First-principles data

[GGA-PBEsol] FePtNi2 (Pmm2): unit-cell parameter a = 3.683 Å, unit-cell parameter b = 3.691 Å, c lattice constant = 10.63 Å, ρ_calc = 12.70 g/cm3, average distance from each atom to its closest neighbor = 2.521 Å
[GGA-PBEsol] ZrW2TiSi4 (Pm), (001) plane strained biaxially by +1.5%, remaining dimensions unchanged: calculated electronic band gap = 0.00 eV
[PET-OMat-S (machine-learned potential)] Fe5Ni3 (C2), -4.5% axial strain in the [010] direction: elastic strain energy = 9.808 meV/atom, uniaxial stress (+ tensile, − compressive) = -5.244 GPa
[GGA-PBE] ordered InP0.5Sb0.5 (R-3m): ΔHf = 0.02 eV/atom
[GGA-PBE] AuPdSn2 (P-3m1): mean atomic volume = 22.0 Å³/atom
[GGA-PBE] CoNiSi4 (Fd-3m): N(E) within ~0.4 eV of EF = 0.202 states/eV per atom, energy difference ΔE with respect to the R-3m ordered configuration = -0.008 meV/atom
[SCAN] YScN2 (R-3m): CBM effective mass = 0.21 m₀
[r2SCAN+D3(BJ)] ordered In0.5Al0.5Sb (P-4m2): softest optical mode frequency at q = 0 (negative if unstable) = 51.15 cm-1
[MACE-MPA-0 (machine-learned potential)] In3Ga2N4As (R3m): ΔHf = -0.03 eV/atom
[GGA-PBE] MnCoOS (Cm): shortest Mn–X distance (X in the first shell) = 1.998 Å, maximum first-shell bond length around manganese = 2.099 Å
[AM05] zirconium orthosilicate (Cmmm): calculated smallest valence-to-conduction band gap at the same k-point = 1.338 eV
[SevenNet-0 (machine-learned potential)] RbAgF3 (Pm-3m), -0.5% uniaxial strain along [111]: mean atomic volume = 17.4 Å³/atom [experiment: unstrained RbAgF3 (I4/mcm): volume 16.94 Å³/atom (diffraction)]
[r²SCAN] anti-Ruddlesden-Popper Sr4Sb2O (I4/mmm), on the lattice of Sr4Bi2O: softest optical mode frequency at q = 0 (negative if unstable) = -53.62 cm-1
[GGA-PBE] Mo4PtNi3 (P4/mmm): N(E) within ~0.2 eV of EF = 0.900 states/eV per atom
[GGA-PBEsol] AsTe (P63/mmc), starting from the wurtzite structure: average electron speed at the Fermi level = 5.853 10⁵ m/s, E − E_rocksalt = 219.6 meV/atom
[GGA-PBEsol] ordered Hg0.5Zn0.5S (P2), -1.2% axial strain in the [001] direction: maximum first-shell bond length around sulfur = 2.611 Å, average lateral strain = 0.474 %
[GGA-PBE] InGaAlN3 (P3m1), under biaxial strain of -2.25% in the (0001) plane (remark: doubtful): directional harmonic mean hole mass ⟨1/mh*⟩⁻¹ = 0.389 m₀
[r²SCAN] Nb2O5 (Pmmn): energy relative to the I4/mmm phase = -154.9 meV/atom
[GGA-PBEsol] perovskite caesium cadmium fluoride: static dielectric constant ε0 = 9.9
[rigid-ion Morse (force field)] GeTiO4 (F-43m), under biaxial strain of -3% in the (001) plane: elastic strain energy = 9.778 meV/atom, average in-plane normal stress (+ tensile, − compressive) = -2.405 GPa
[SevenNet-0+D3(BJ) (machine-learned potential)] InGaY2N4 (P-42m), under biaxial strain of +1.5% in the (100) plane: mean atomic volume = 16.1 Å³/atom
[LDA] lead dibromide, sheet (remark: doubtful): directional harmonic mean hole mass ⟨1/mh*⟩⁻¹ = 1.411 m₀
[PBE+D3(BJ)] MgPbS2 (Pmmn) (remark: doubtful: it includes the strain energy of another functional's geometry): ΔHf = -1.06 eV/atom
[PET-MAD-S 1.6 (machine-learned potential)] ilmenite-type MgGeO3 (R-3): elastic modulus C44 = 89.36 GPa, Poisson's ratio from the Hill-averaged bulk and shear moduli = 0.255, longitudinal sound velocity vl (polycrystalline) = 8.068 km/s, polycrystalline transverse sound velocity = 4.625 km/s, Debye temperature (elastic) = 717.0 K [experiment: longitudinal speed of sound 7.97 km/s (ilmenite structure, polycrystal), transverse speed of sound 4.21 km/s (ilmenite structure, polycrystal)]